First-principles data

Ba2ZrS4 (I4/mmm) was studied in r2SCAN-L, where its calculated bandgap equals 0.84 eV. Within DFT (r2SCAN), KAg2SbS3 (P-1) is found to have a calculated bandgap of 1.99 eV. Bi3(TeO6)(BO3) (P63) (structure relaxed at the r²SCAN level) was studied in r2SCAN0, where its calculated bandgap equals 5.04 eV. Within PBE0, alpha-Sr3(PO4)2 (R-3m) is found to have a calculated bandgap of 8.16 eV. Within r2SCANh, CeRhAs (Pnma) is found to have a calculated bandgap of 0.00 eV. Within B3LYP, alpha-Bi2O3 (P21/c) is found to have a calculated bandgap of 4.04 eV. When it is measured, the band gap is 2.85 eV (α, monoclinic). Within rVV10, Bi4Si3O12 (I-43d) is found to have a calculated bandgap of 3.76 eV. In experiments on it, the optical gap is 4.35 eV (single crystal, transmission cut-off wavelength). BiCdO2Cl (P21/m) (on the r2SCAN+rVV10 structure) was studied in CAM-B3LYP, where its calculated bandgap equals 7.08 eV. Within HISS, rhombohedral BiI3 (based on the r²SCAN-rVV10 crystal structure) is found to have a calculated bandgap of 3.31 eV. In experiments on it, the optical gap is 1.67 eV (rhombohedral R-3, single crystal). Within DD-r2SCANH with spin-orbit coupling, chalcopyrite CdSnP2 (based on the r²SCAN-rVV10 crystal structure) is found to have a calculated bandgap of 1.26 eV. When it is measured, the band gap is 1.17 eV. alpha-Cd3P2 (P42/nmc) was studied in RPBE, where its calculated bandgap equals 0.00 eV. Measurements on it find a band gap of 0.55 eV (tetragonal, low (cryogenic) temperature). CsAg5Te3 (P42/mnm) was studied in B3LYP, where its calculated bandgap equals 1.32 eV.